Computed values

formula, symmetry, system, expt., theory, formation energy [eV/atom]
Mn3Co4Ge, "P4/mmm, No. 123", -, -, r2SCAN meta-GGA, -0.20
Sr2HgZn2(PO4)2(TeO3)2, P21/c, -, -, r²SCAN+rVV10, -2.12
K4BaI6, "R-3c, No. 167", -, -, r²SCAN+rVV10, -1.73
rock-salt CdS, "Fm-3m, No. 225", -, "CdS (α (hexagonal), P63mc): formation enthalpy = -162 kJ/mol (298 K)", r2SCAN meta-GGA, -0.73
ZnGaPbSb3, "Imm2, No. 44", -, -, r²SCAN+rVV10, -0.02
Pd5Al2Si, "Pnma, No. 62", spin-restricted, -, r2SCAN meta-GGA, -0.77
HfPt8, "I4/mmm, No. 139", -, -, r2SCAN meta-GGA, -0.56
GaAlSbAs, R3m, -, -, HSE06+D3, -0.27
Fe5Ga2Si, "P4/mmm, No. 123", -, -, r2SCAN meta-GGA, -0.05
kotulskite (PdTe), P63/mmc, -, formation enthalpy = -39 kJ/mol (298 K), r2SCAN meta-GGA, -0.35
FeCo2Al4, "I4/mmm, No. 139", -, -, r2SCAN meta-GGA, -0.33
AuGeTe, Pmn21, -, -, r²SCAN+D4, -0.02
Ti3N2, Immm, -, -, r²SCAN+rVV10, -1.73
Ca8H, "Fm-3m, No. 225", spin-restricted, -, r2SCAN meta-GGA, -0.07
BaV2O6, "C222, No. 21", -, "formation enthalpy = -2280 kJ/mol (298 K, thermochemical tables)", r2SCAN meta-GGA, -2.84
Tl2CdTe2, "P21/c, No. 14", -, -, r²SCAN+rVV10, -0.39
B1 MgS, -, -, formation enthalpy = -346 kJ/mol (298.15 K), r2SCAN meta-GGA, -1.68
PrMnSi2, "Cmcm, No. 63", -, -, r2SCAN meta-GGA, -0.64
Y4Al2N, I4/mmm, -, -, GGA-PBEsol, -0.69
Hf4ZnGa10Al, "P4mm, No. 99", -, -, r²SCAN+rVV10, -0.42
Hf6Zr3O, "Cmc21, No. 36", -, -, r2SCAN meta-GGA, -0.60
Ca7CoPt24O48, "Cmmm, No. 65", -, -, r2SCAN meta-GGA, -1.18
Y6CoTe2, "Amm2, No. 38", -, -, r2SCAN meta-GGA, -0.72
ThPdIn, "P-62m, No. 189", -, -, r2SCAN meta-GGA, -0.81
LaYS3, "P21/m, No. 11", -, -, r2SCAN meta-GGA, -2.48
RhTi7(CO3)16, "P-1, No. 2", -, -, r2SCAN meta-GGA, -1.86
LiBeBO3, P-1, -, -, r²SCAN+rVV10, -2.72
C15b Laves phase MgCu4Sn, -, -, -, r2SCAN meta-GGA, -0.12
Ag2SiS3, "P21/c, No. 14", -, -, r²SCAN+rVV10, -0.46
AgMg2AlS4, "I-42m, No. 121", -, -, r²SCAN+rVV10, -1.28
InSb3S6, "Cmc21, No. 36", -, -, HSE06+D3, -0.30
Sr2MgAg2, "P4/mbm, No. 127", -, -, r2SCAN meta-GGA, -0.23